Crystal  Space group  Case  expt.  Method  Remark  Result
Mg2HfZrTi2O10  Cm  -  -  MACE-MPA-0+D3(BJ) (machine-learned potential)  -  cell volume per atom 12.5 Å3/atom
Pt10In2AsP  Pmmm  neutral As-on-In antisite, vs. pure elements, 28 atoms/cell  -  DFT-LDA  -  E_form 1.92 eV
orthorhombic GeS  -  2D sheet, 2-layer slab  bulk GeS (Pnma): smallest direct gap 1.6 eV (single crystal, room-temperature absorption)  rev-vdW-DF2  -  theoretical direct gap Eg,dir 1.410 eV
SnSeTe  P3m1  (11-20) facet, 8.3 Å slab  -  DFT (PBEsol)  -  ⟨dNN⟩ 2.689 Å; extent of the slab's atomic coordinates along the surface normal 7.105 Å; shortest interatomic distance 2.596 Å
ZrSn3S8  P-3m1  -  -  r2SCAN+D3(BJ)  -  theoretical VBM–CBM gap 0.94 eV
rutile SnO2  -  neutral O interstitial, 24-atom simulation cell, Sn-rich chemical potentials  -  PET-OMat-S (machine-learned potential)  -  E_form 4.88 eV
YLu2ScO6  R3  -  -  DFT (PBEsol)  -  average ε∞ 4.202; polarization-averaged long-wavelength refractive index 2.050; Δn (ne − no) -0.124
NaI  F-43m  -  NaI (Fm-3m): density 3.67 g/cm³  DFT (PBE)  -  a-axis length 7.157 Å; ρ 2.715 g/cm³; ⟨dNN⟩ 3.099 Å; average nearest-neighbor distance around Na (CN = 4) 3.099 Å
CaWO4  I41/a  -  formation enthalpy -392.5 kcal/mol (298 K)  DFT (PBEsol)  doubtful: it includes the strain energy of another functional's geometry  ΔHf -2.75 eV/atom
vacancy-ordered double perovskite Cs2TeCl6  Fm-3m  (111) facet, 18.7 Å slab  -  HSE06 hybrid DFT  -  theoretical direct gap Eg,dir 3.702 eV
rock-salt PbSe  Fm-3m  (001) surface, 15.5 Å film  -  SCAN  doubtful: it includes the strain energy of another functional's geometry  surface energy 0.25 J/m²
SnGe3O8  C2/m  -  -  DFT (PBE)  -  directional harmonic mean hole mass ⟨1/mh*⟩⁻¹ 1.403 m_e
InGaSSe  R3m  -  -  PET-OMat-S+D3(BJ) (machine-learned potential)  -  second-order elastic constant C44 8.52 GPa; Poisson's ratio (Hill) 0.261
ZrVCo2Si2  Pmn21  -  -  MACE-MPA-0 (machine-learned potential)  -  Debye temperature from elastic wave velocities 493.6 K
ZnSiCS  R3m  (11-20) facet, 8.2 Å slab  -  DFT (PBEsol)  -  ⟨dNN⟩ 1.971 Å; extent of the slab's atomic coordinates along the surface normal 7.693 Å; shortest interatomic distance 1.760 Å
1T-PtTe2  -  (10-10) facet, 10.5 Å slab  -  SevenNet-l3i5 (machine-learned potential)  -  surface energy 0.38 J/m²
AgBiCrMoO8  I-4  -  -  rVV10+U  -  cell volume per atom 13.4 Å3/atom
NbCrP  Pnma  (001) facet, 3.7 Å slab  -  DFT (PBE)  -  vacuum work function 4.12 eV
BaSrZrSnO6  I-4  -  -  rigid-ion Morse (force field)  doubtful  K0 159 GPa
MgSn2SSe2  P-3m1  Cl incorporated on the S sublattice, 1 of 4 replaced  -  revPBE  doubtful: it includes the strain energy of another functional's geometry  substitution energy E_sub 0.26 eV
BaSn5  -  (11-20)-oriented film, roughly 8 Å in thickness, outermost Sn sites occupied by Pb  -  DFT-LDA  -  vacuum work function 3.89 eV
KNiS2  C2/c  (001) facet, 7.6 Å slab  -  DFT (PBE)  -  vacuum work function 4.86 eV
LiGaS2  -  (11-20)-oriented film, with a thickness of about 8 Å, orientation given in the ordered crystal's own axes  -  PBE+D3(BJ)  -  theoretical direct gap Eg,dir 2.155 eV
RbAu4In6  P-6m2  neutral Au-on-In antisite (11-fold site), supercell of 33 atoms  -  r2SCAN meta-GGA  -  avg. 1NN radial relaxation around the defect (+ outward, − inward) -0.043 Å; largest host-atom relaxation distance 0.128 Å
TiFeSb  F-43m  (110) surface, 6.2 Å film  -  BLYP  -  vacuum work function 3.48 eV
ZrN  P63/mmc  (10-10) surface, 5.5 Å film  -  DFT (PBE)  -  density of states within about 0.2 eV of the Fermi energy 0.234 states/eV per atom
half-Heusler TiCoSb  F-43m  neutral Ti-site vacancy, supercell of 24 atoms  -  DFT (PBE)  doubtful  theoretical widest gap in the density of states around EF 0.571 eV
MgTiO3  P4mm  -  -  DFT (PBEsol)  doubtful  unit cell dimension c 4.498 Å
NiCuAl2  P4/mmm  (110) surface, 8.2 Å film  -  PET-OMat-S (machine-learned potential)  -  surface energy 1.26 J/m²
W4SSe7  P3m1  In incorporated on the W sublattice (site 1 of 4), 1 of 12 replaced  -  HSE06 hybrid DFT  doubtful: the step to a band edge, which was taken from another method's bands, may not hold here  theoretical electronic gap between occupied and empty levels 0.000 eV
2H-WTe2  P63/mmc  sheet, 3 layers  -  revTPSS  -  average electron effective mass 0.44 m_e
ZrCuSn2  P4/nmm  (100) facet, 6.2 Å slab  -  vdW-DF-C09  doubtful: it includes the strain energy of another functional's geometry  surface energy 1.63 J/m²